DFT results

1. Ag2HgSiSe2Te2 in Pm, -3.6% uniaxial strain along [001]: MS0 (remark: doubtful: the gap is so narrow that the bands may be crossed or inverted) calculated Eg^dir 0.172 eV
2. triclinic C6H8N10O10 in P-1, +0.8% biaxial strain in the (010) plane: LDA calculated Eg^dir 2.555 eV
3. monoclinic ZrGe3O8 in C2/m: WC calculated Eg^dir 1.922 eV
4. trigonal Ag2PtF6 in P-3m1, on the lattice of K2PtF6: HSE06@PBE calculated Eg^dir 4.231 eV
5. monoclinic Li3RhH6 in C2/m: HSE06 calculated Eg^dir 4.835 eV
6. C7H3IN4 in P21, at 1.5 GPa: r2SCAN+D3(BJ) calculated Eg^dir 2.799 eV
7. tetragonal Cu2CdO4 in I4_1/a: HSE06 calculated Eg^dir 1.679 eV
8. rock-salt cadmium sulfide, at 7.5 GPa: TASK calculated Eg^dir 3.926 eV; vs experiment: CdS (P63mc) at ambient pressure: band gap 2.42 eV